Computed values

At the PBEsol level, InAgRb2Cl6 double perovskite (remark: without LO-TO splitting) shows a highest phonon wavenumber at q = 0 (without LO–TO splitting) of 287 cm-1.
At the LDA level, MoSSe (space group #164) shows a computed E_gap of 0.51 eV. As measured, MoSSe (P3m1) has an optical gap of 1.78 eV (film, 1 layer, 0 K, photoluminescence of the neutral exciton).
According to PET-OMAD-S (machine-learned potential), Ta2WC3 (space group C2/m) (remark: without LO-TO splitting) has a highest phonon wavenumber at q = 0 (without LO–TO splitting) of 714 cm-1.
According to MACE-MPA-0 (machine-learned potential), magnesium lead silicide (Mg2PbSi) (space group #194) has a lowest optical-branch frequency at the BZ center (negative for an imaginary mode) of -94.37 cm-1.
At the MACE-MPA-0 (machine-learned potential) level, manganese zirconium titanium oxide (Mn2ZrTiO6) (space group #146) (remark: without LO-TO splitting) shows a highest phonon wavenumber at q = 0 (without LO–TO splitting) of 715 cm-1.
At the PBEsol level, intermetallic FePt2 (space group #139) shows a magnetic moment of 1.20 μB/atom.
According to r²SCAN+D3(BJ), SiH (space group #164) ((0001) plane strained biaxially by -3%, remaining dimensions unchanged) has a lowest optical-branch frequency at the BZ center (negative for an imaginary mode) of 421.6 cm-1.
According to LDA (VWN), PdS2 (space group P-3m1) has an electronic density of states near the Fermi level (within about 0.2 eV) of 0.340 states/eV per atom and a Fermi velocity averaged over the Fermi surface of 4.329 10⁵ m/s.
At the GW (G0W0 from PBE) level, lithium aluminum sulfide (LiAlS2) (space group #156) (-1.5% isotropic strain within the (0001) plane) shows a computed smallest direct gap of 3.388 eV.
At the r2SCAN level, hcp Pt shows an electronic density of states near the Fermi level (within about 0.2 eV) of 1.687 states/eV per atom, a Fermi velocity averaged over the Fermi surface of 4.159 10⁵ m/s and a structural energy difference ΔE relative to the fcc phase of 58.07 meV per atom.
According to PBE, β-NaFeO2-type ZnGeN2 has an average electron effective mass of 0.17 m0.
According to LDA, scandium gallium oxide (ScGaO3) (space group #161) (remark: doubtful: it includes the strain energy of another functional's geometry) has a ΔEf of -3.00 eV per atom.
At the PET-MAD-S 1.6 (machine-learned potential) level, GaInNSb (space group #156) (under 1.5 GPa pressure) shows a V/N of 21.2 Å^3/atom.
At the LDA level, copper gallium telluride (CuGa5Te8) (space group #111) (remark: doubtful: the gap is so narrow that the bands may be crossed or inverted) shows a computed smallest direct gap of 0.139 eV.
According to PBE, zirconium tin nitride (Zr3Sn3N8) (space group #166) (constrained to the Zr3Ge3N8 lattice) has a mean nearest-neighbour distance of 2.039 angstrom and an avg. NN distance at the Sn site (6 neighbors) of 2.127 angstrom.
According to MACE-MPA-0 (machine-learned potential), magnesium copper oxide (Mg2CuO3) (space group #71) (-0.8% uniaxial strain parallel to [010]) has a strain energy per atom of 0.313 meV per atom and a stress along the uniaxial loading direction (positive for tension) of -1.318 GPa.